Computed values

[r²SCAN] TiW₃ intermetallic (Fm-3m), nickel at an interstitial site (Niᵢ) (remark: with the framework broken): binding energy E_b of one inserted Ni atom = -4.98 eV
[r2SCAN+rVV10] CdZn₃Ge₄N₈ (P1): E_form = -0.32 eV/atom
[G0W0 with spin-orbit coupling] silver iridium sulfide (AgIrS₂) (P2₁/m): theoretical E_g = 1.56 eV
[r2SCAN+rVV10] Hg₂SiS₄ (I-4): mean atomic volume = 22.6 Å3/atom
[HSE06, as a correction to r2SCAN+rVV10] gallium tin telluride (Ga₂SnTe) (I-42d), (110) slab: ionization energy (HSE06) = 4.71 eV, EA (HSE06, most stable surface) = 4.01 eV
[derived from HSE06, and from the study of self-trapping (r2SCAN, with the carrier's self-interaction removed), with any spin-orbit correction] magnesium cadmium titanium oxide (MgCdTi₂O₆) (R3): theoretical band gap (including any spin-orbit correction) minus the self-trapped electron level depth = 3.55 eV
[r²SCAN] In₄AsP₃ (P-43m), (210) slab: surface energy γ = 0.90 J/m²
[an optimally tuned hybrid (PBE-based)] Ag2MgSnSe4 (I-4): tuned short-range Hartree–Fock exchange fraction = 32.7 %, spread of the Wannier function used for tuning = 2.43 Å²
[GGA-PBEsol] Zr6FeAl2 (P-62m), (10-10) surface, no spin: workfunction = 3.97 eV
[r²SCAN] barium gallium oxide (Ba₃Ga₄O₉) (P-1), (001) slab: surface energy γ = 0.81 J/m²
[HSE06] barium lead uranium oxide (Ba₂PbUO₆) (Fm-3m): theoretical E_g = 2.51 eV
[r²SCAN] KPt₃Ga₂ intermetallic (P6/mmm), (20-21) slab: workfunction = 3.75 eV
[r2SCAN+rVV10] lithium zinc aluminum selenide (LiZn₂AlSe₄) (I-42m): theoretical E_g = 2.62 eV
[r²SCAN] Nb₆OsAl intermetallic (Pm-3): G = 89 GPa, Young's modulus = 233 GPa
[r²SCAN] Fe5Ge (C2/m), (100) surface: surface energy γ = 2.25 J/m²
[r²SCAN] lanthanum yttrium oxide (La₃YO₆) (R-3), (21-34) slab: IP = 4.26 eV
[r²SCAN] Pt3In4 (R-3m): magnetic moment per atom = 0.00 μB/atom
[r²SCAN] gamma′-Cu₃Al: E_form = -0.20 eV/atom [lab value: Cu3Al (phase not stated): formation enthalpy = -16.8 kcal/mol (298 K)]
[r²SCAN] silver cadmium gallium oxide (AgCd₂GaO₄) (I-42m), (112) slab: surface energy γ = 0.95 J/m²
[r²SCAN] rhenium gallium germanide (ReGaGe) (P4/nmm): E_form = -0.03 eV/atom
[r²SCAN] CeThCN (R3m): compression modulus = 121 GPa
[r²SCAN] RbPt₄Ga₄ intermetallic (I4/m), (110) slab: surface energy γ = 0.54 J/m²
[GGA-PBEsol] tetragonal tantalum metal (P4₂/mnm), (110) slab: surface energy γ = 2.80 J/m² [lab value: Ta (phase not stated): mean surface energy = 2.5 J/m² (at melting point)]
[HSE06] Bi₄O₄Se₃ (P4/mmm): theoretical E_g = 0.75 eV
[r2SCAN+U] bismuth copper vanadium oxide (Bi₄Cu₃V₂O₁₄) (P-1): compression modulus = 58 GPa
[G0W0@r2SCAN] M'-yttrium tantalate: theoretical G0W0 band gap = 6.27 eV [lab value: optical gap = 5.1 eV (at an unstated temperature, from absorption and luminescence, on a powder)]
[r2SCAN+rVV10] Ti₂CS (P6₃/mmc), (10-10) slab: surface energy γ = 2.09 J/m²
[r2SCAN+rVV10] zirconium nickel gallium antimonide (Zr₂Ni₂GaSb) (I-42d): mean atomic volume = 17.8 Å3/atom
[r²SCAN] HoFe₆Ga₆ intermetallic (Immm): volumetric mass density = 8.30 g/cm³, energy relative to competing phases = -14 meV per atom, density of states at the Fermi level = 0.40 per eV per atom
[HSE06] Ca2Ta2O7 (Imma): E_form = -3.13 eV/atom
[r2SCAN+rVV10] AgZn2AlTe4 (I-42m), (101) surface: surface energy γ = 0.50 J/m²
[r²SCAN] Ti₄SiC₂ (P6₃/mmc): E_form = -0.80 eV/atom